DFT results

- monoclinic SnSi₇C₈ (#8), Sb on the Si site (Sb_Si) (site 5 of 7), 1 of 14 replaced: GFN1-xTB (tight binding) calculated maximum gap around the Fermi energy 1.810 eV, calculated HOMO-LUMO gap 0.000 eV
- Sn₃Se₂S₄, 2D slab: PBE0@PBE calculated maximum gap around the Fermi energy 2.701 eV, calculated HOMO-LUMO gap 2.701 eV
- WSeS (P-1), Bi substituting for Se (site 1 of 2), 1 in 8: PBE+D3(BJ) (remark: doubtful: the moment doesn't fit the electron count, so bands are partly filled on this k-mesh) calculated maximum gap around the Fermi energy 0.665 eV, calculated HOMO-LUMO gap 0.000 eV [experimental value: WSeS (P3m1): optical gap = 1.84 eV (film, 1 layer, photoluminescence band centre)]
- M'-TaYO₄ (#13), neutral O vacancy (V_O) (4-fold site), 24-atom simulation cell: HSE06 calculated maximum gap around the Fermi energy 2.803 eV, calculated HOMO-LUMO gap 2.176 eV [experimental value: TaYO4 (P2/c): optical gap = 5.1 eV (at an unstated temperature, from absorption and luminescence, on a powder)]
- Ga4AlP5 (Imm2), C substituting for P (next to 4 Ga), 10% C: r2SCAN calculated maximum gap around the Fermi energy 1.776 eV, calculated HOMO-LUMO gap 0.000 eV
- rhombohedral SnSi₃ (#160): r2SCAN calculated maximum gap around the Fermi energy 0.264 eV, calculated HOMO-LUMO gap 0.264 eV
- rhombohedral MgGeN₂ (#166), Ag on the Mg site (Ag_Mg), 1 of 7 replaced: HSEsol calculated maximum gap around the Fermi energy 2.370 eV, calculated HOMO-LUMO gap 0.000 eV [experimental value: MgGeN2 (Pna21): band gap = 4.28 eV (film, optical transmittance)]
- tetragonal SnPbO₂ (#119), neutral Pb vacancy (V_Pb), 32-atom simulation cell: rVV10 calculated maximum gap around the Fermi energy 0.781 eV, calculated HOMO-LUMO gap 0.000 eV
- eitelite MgNa₂C₂O₆, Pb on the Na site (Pb_Na), 1 of 8 replaced: r2SCANh calculated maximum gap around the Fermi energy 2.965 eV, calculated HOMO-LUMO gap 1.722 eV, total magnetization of the cell 1 Bohr magnetons, largest single-site spin moment (m_max) 0.204 Bohr magnetons
- trigonal ZnCd₂STe₂ (#156), In on the Zn site (In_Zn), 1 of 4 replaced: RPBE calculated maximum gap around the Fermi energy 0.528 eV, calculated HOMO-LUMO gap 0.000 eV
- H2NiSO5 (C2/c), neutral H vacancy, 36-atom cell: PBE calculated maximum gap around the Fermi energy 0.625 eV, calculated HOMO-LUMO gap 0.167 eV
- tetragonal ZnCdMg₂O₄ (#123), neutral O vacancy (V_O) (next to 2 Cd and 4 Mg), 32-atom simulation cell: HSE06@PBE calculated maximum gap around the Fermi energy 2.021 eV, calculated HOMO-LUMO gap 2.021 eV